We ran AM05 on the (101) surface of BaMg2Bi2 [I4/mmm] (slab thickness = 17.6 Å) and found that its calculated band gap is 0.6 eV.

When PdTl2Cl6 [Fm-3m] is calculated with PBEsol+DMFT, the calculated band gap is 1.5 eV.

We ran HSE06 on the (001) surface of RuAl8 [I4/mmm] (slab thickness = 7.8 Å) and found that its calculated band gap is 0.0 eV.

When Ni4ZnAl [C2/m] is calculated with GAM, the calculated band gap is 0.0 eV.

When Y2Ag2S2TeSe [P1] is calculated with HSE06, the calculated band gap is 1.6 eV.

When Sr4Ag3AuBi4 [P-43m] is calculated with AM05, the calculated band gap is 0.0 eV.

We ran r²SCAN+D4 on the (010) surface of MgCd4Se5 [Cm] (4.3 Å film) and found that its calculated band gap is 2.5 eV.

When Au2SeCl2 [P-1] is calculated with r²SCAN, the calculated band gap is 0.3 eV.

We ran HSE12 on the (11-20) surface of RbLiSnCl6 [P312] (slab thickness = 6.5 Å) and found that its calculated band gap is 4.9 eV.

When Ba2RhNi2 [R-3m] is calculated with HSE06, the calculated band gap is 0.0 eV.

When NbW2Si6 [I4/mmm] is calculated with r²SCAN, the calculated band gap is 0.0 eV.

We ran HSE06 on the (110) surface of MgScZnIn [F-43m] (16.8 Å film) and found that its calculated band gap is 0.0 eV.

We ran r²SCANh on Cd2SnGePSb3 [P1] and found that its calculated band gap is 0.4 eV.

We ran HISS on the (110) surface of Sc4NbCo5 [P4/mmm] (slab thickness = 8.7 Å) and found that its calculated band gap is 0.0 eV.

When a (001)-oriented film of Fe3Co4 (thickness ≈ 10 Å, indexed as {100} in the underlying cubic cell, Ni substituted for the outermost Co) is calculated with HISS, the calculated band gap is 0.0 eV.

When eta-UO3 is calculated with HSE06, the calculated band gap is 4.0 eV. In the lab, UO3 (Pm-3m) shows a band gap of 2.17 eV (experimental value quoted from Idriss).

We ran HSE06 on the (110) surface of Co2PdNi2 [I4/mmm] (slab thickness = 3.6 Å) and found that its calculated band gap is 0.0 eV.

We ran HSE06 on the (100) surface of BaRuP [P4/nmm] (slab thickness = 8.1 Å) and found that its calculated band gap is 0.0 eV.

We ran HSE12 on the (11-20) surface of InAl2P2Sb [P3m1] (slab thickness = 6.1 Å) and found that its calculated band gap is 0.9 eV.

When the (010) surface of VPd11 [Cmmm] (slab thickness = 17.4 Å) is calculated with HSE06, the calculated band gap is 0.0 eV.

We ran PBEsol+DMFT on Ta3TiRu2Rh2Co4Al4 [Fmm2] and found that its calculated band gap is 0.0 eV.

We ran HISS on Ag2SnTe3 [Cmc21] and found that its calculated band gap is 1.0 eV. When Ag2SnTe3 (phase not stated) is measured, the band gap is 0.08 eV (electrical).

When a (0001)-oriented film of VSn2 (~7 Å thick, outermost Sn replaced by Ge) is calculated with HSE12s, the calculated band gap is 0.0 eV.

We ran HSEsol on Hf2Mo3Si4 [P21/c] and found that its calculated band gap is 0.0 eV.

When a two-dimensional crystal of HfTeSe4 [C2/m] (3-layer) is calculated with r²SCAN, the calculated band gap is 1.0 eV.

We ran HSEsol on the (100) surface of NbSn2 [I4/mmm] (slab thickness = 5.4 Å) and found that its calculated band gap is 0.0 eV. As measured, bulk NbSn2 (Fddd) has a band gap of 0 eV (a metal, no gap).

When the (110) surface of KHfO3 [C2/c] (slab thickness = 7.7 Å) is calculated with HSE12s, the calculated band gap is 4.6 eV.

When the (11-20) surface of Mn2AuC [R-3m] (slab thickness = 7.2 Å) is calculated with HSE06, the calculated band gap is 0.0 eV.

We ran HSE06 on SrPdAuAsSb [P4/nmm] and found that its calculated band gap is 0.0 eV.

We ran HSE06 on Co3RhCu4Al8 [Imm2] and found that its calculated band gap is 0.0 eV.

We ran r²SCAN+D3(BJ)+SOC on a two-dimensional crystal of Sb2AsS2 [C2/m] (1L) and found that its calculated band gap is 1.1 eV.

When the (010) surface of CsPdCl3 [Ibam] (slab thickness = 13.6 Å) is calculated with r²SCAN, the calculated band gap is 1.8 eV.